Simulation summary

Al2 Ta1 Ti1 (space group C2/m, monoclinic); MACE-MPA-0 (machine-learned potential) (remark: without LO-TO splitting); top zone-centre optical mode 290 1/cm
Se2 Sn1 Zn1 (space group P-6m2, hexagonal); LDA (remark: without LO-TO splitting); top zone-centre optical mode 286 1/cm
ordered W<sub>0.5</sub>Mo<sub>0.5</sub>Ge<sub>0.25</sub>Si<sub>1.75</sub> (space group P4mm, tetragonal); PET-OMat-S (machine-learned potential) (remark: without LO-TO splitting); top zone-centre optical mode 428 1/cm
Al2 Ga1 In3 Sb6 (space group P3m1, trigonal); PET-OMAD-S (machine-learned potential) (remark: without LO-TO splitting); top zone-centre optical mode 315 1/cm
La1 P12 Ru4 (space group Im-3, cubic); MACE-MPA-0 (machine-learned potential) (remark: without LO-TO splitting); top zone-centre optical mode 410 1/cm
Rb2Ca2AsSb (space group P4mm), +1% biaxial strain in the (001) plane; MACE-MPA-0 (machine-learned potential) (remark: without LO-TO splitting); top zone-centre optical mode 186 1/cm
Ba1 O3 Sr2 (space group P-3m1, trigonal), uniaxially strained by -3% along [0001]; rigid-ion Morse (force field) (remark: without LO-TO splitting); top zone-centre optical mode 455 1/cm
N1 Ta1 (space group P6<sub>3</sub>/mmc, hexagonal); PBEsol (remark: without LO-TO splitting); top zone-centre optical mode 679 1/cm
Li1 Mo3 S6 (space group P-3m1, trigonal); GFN1-xTB (tight binding) (remark: without LO-TO splitting); top zone-centre optical mode 386 1/cm
K2CuAsCl6 (space group Fm-3m); rev-vdW-DF2 (remark: without LO-TO splitting); top zone-centre optical mode 283 1/cm
In1 La1 Pb1 (space group I4<sub>1</sub>md, tetragonal); SevenNet-0 (machine-learned potential) (remark: without LO-TO splitting); top zone-centre optical mode 142 1/cm
F3 Li1 Na2 (space group P-3m1, trigonal), (0001) biaxial strain, ε = -2%; PET-OMAD-S (machine-learned potential) (remark: without LO-TO splitting); top zone-centre optical mode 509 1/cm
C (space group R-3m, rhombohedral); rev-vdW-DF2 (remark: without LO-TO splitting); top zone-centre optical mode 1562 1/cm; vs measured: C (diamond, Fd-3m): highest zone-centre phonon 1332 cm⁻¹ (single crystal, Raman)
Co3 Pt2 Si10 (space group C2/m, monoclinic); MACE-MPA-0 (machine-learned potential) (remark: without LO-TO splitting); top zone-centre optical mode 374 1/cm
SiS2-type BeBr<sub>2</sub>, uniaxially strained by +3% along [001]; PBE+D3(BJ) (remark: without LO-TO splitting); top zone-centre optical mode 580 1/cm; vs measured: unstrained BeBr2 (Ibam): highest zone-centre phonon 585 cm⁻¹ (powder, Raman spectroscopy)
BaMnAu2 (space group P4/mmm); SevenNet-0 (machine-learned potential) (remark: without LO-TO splitting); top zone-centre optical mode 111 1/cm
wurtzite CdO; PBEsol (remark: without LO-TO splitting); top zone-centre optical mode 436 1/cm; vs measured: CdO (rocksalt, Fm-3m): highest zone-centre phonon 262 cm⁻¹ (infrared measurements)
ordered SbP<sub>1.5</sub>As<sub>0.5</sub>Ga (space group Pm, monoclinic); PBEsol (remark: without LO-TO splitting); top zone-centre optical mode 361 1/cm
Al1 O6 Sc2 Y1 (space group P-6m2, hexagonal); SevenNet-0 (machine-learned potential) (remark: without LO-TO splitting); top zone-centre optical mode 820 1/cm
Ge2Sn4S3Se3 (space group P2/m); MACE-MPA-0 (machine-learned potential) (remark: without LO-TO splitting); top zone-centre optical mode 204 1/cm
ordered Ge<sub>0.125</sub>Si<sub>0.875</sub> (space group Pmm2, orthorhombic), P = 1 GPa; PBEsol (remark: without LO-TO splitting); top zone-centre optical mode 507 1/cm
Ag1 Na1 S1 (space group I4/mmm, tetragonal); MACE-MPA-0 (machine-learned potential) (remark: without LO-TO splitting); top zone-centre optical mode 332 1/cm
ordered Sc<sub>0.5</sub>Ga<sub>0.5</sub>N (space group P3m1, trigonal); PBEsol (remark: without LO-TO splitting); top zone-centre optical mode 617 1/cm
CsPbCl3 (space group R3m); PBEsol (remark: without LO-TO splitting); top zone-centre optical mode 140 1/cm